- AgCuAl$_{2}$S$_{4}$ [I-42m]: PBE0-1/3 calculated widest DOS gap near the Fermi level E$_{F}$ 4.033 eV, calculated gap between the highest occupied and lowest unoccupied levels 4.033 eV
- Li$_{2}$O (lithium oxide) [Fm-3m], Pd replacing Li, sublattice concentration 1/32: TASK M$_{tot}$ per cell 1.001 Bohr magnetons, maximum atom-resolved spin moment 0.640 Bohr magnetons
- NbCo$_{2}$ [P6$_{3}$/mmc]: PBEsol V/N 12.3 Å³/atom; vs experiment: NbCo2 (Fd-3m): volume 12.95 Å³/atom (diffraction)
- ζ-Cu$_{10}$Sn$_{3}$ [P6$_{3}$/m]: BEEF-vdW density of electronic states g(E) within roughly 0.4 eV on either side of the Fermi level 0.225 states/eV per atom
- SiO$_{2}$ (silica) [P1], Nb replacing Si (site 2 of 4), 5% Nb doping: HSE06 calculated widest DOS gap near the Fermi level E$_{F}$ 3.943 eV, calculated gap between the highest occupied and lowest unoccupied levels 2.756 eV, M$_{tot}$ per cell 1 Bohr magnetons; vs experiment: undoped SiO2 (phase not stated): band gap 9.0 eV (300 K)
- Ba$_{2}$Cu$_{2}$SSe$_{2}$ [C2/m], Mg replacing Cu, sublattice concentration 1/8: LDA (remark: doubtful: it includes the strain energy of another functional's geometry) substitution energy -0.78 eV
- PdF$_{5}$ [C2/c], neutral F monovacancy (site 2 of 3), 36-site supercell: r2SCAN+rVV10 density of electronic states g(E) within roughly 0.4 eV on either side of the Fermi level 0.810 states/eV per atom
- Hf$_{4}$SiC$_{2}$ [Cmcm]: PET-MAD-S 1.6 (machine-learned potential) θ$_{D}$^el 413.8 K
- LaBiTe [P4/nmm]: M06-2X (remark: doubtful) calculated widest DOS gap near the Fermi level E$_{F}$ 2.356 eV, calculated gap between the highest occupied and lowest unoccupied levels 2.356 eV
- Rh$_{3}$Bi$_{2}$S$_{2}$ [R-3m]: HSE06 density of electronic states g(E) within roughly 0.4 eV on either side of the Fermi level 0.466 states/eV per atom
- Ca3Pt2In3 [P-62m], (10-10) surface, 12.7 Å film: HSEsol electron work function 2.98 eV
- Nb$_{2}$Mn$_{3}$Pt [R-3m], Zn replacing Pt, sublattice concentration 1/4: r2SCAN density of electronic states g(E) within roughly 0.4 eV on either side of the Fermi level 1.006 states/eV per atom
- PdPtGe [P31m], neutral Pd vacancy, 27-atom cell, from the pure elements: PET-OMAD-S (machine-learned potential) formation enthalpy 0.94 eV
- In2Ga4As3Sb3 [P31m], Si substituting for As, 1 in 9: r2SCAN a-axis lattice constant 7.375 Å, unit-cell parameter c 7.020 Å, average distance from the dopant site to its 4 nearest neighbors 2.488 Å, volume change per atom -0.450 %
- Co$_{9}$B$_{2}$Ge$_{4}$ [I-42m], neutral B self-interstitial, 30-site supercell: HSE06 density of electronic states g(E) within roughly 0.4 eV on either side of the Fermi level 0.170 states/eV per atom, spin polarisation in the vicinity of the Fermi level 18.54 %, M$_{tot}$ per cell 16.58 Bohr magnetons, maximum atom-resolved spin moment 1.389 Bohr magnetons
- Mg$_{12}$AuIn$_{3}$ [P4/mmm], neutral In monovacancy (site 2 of 2), pure-element reservoirs, 32-atom supercell: PBEsol (remark: doubtful) formation enthalpy 1.27 eV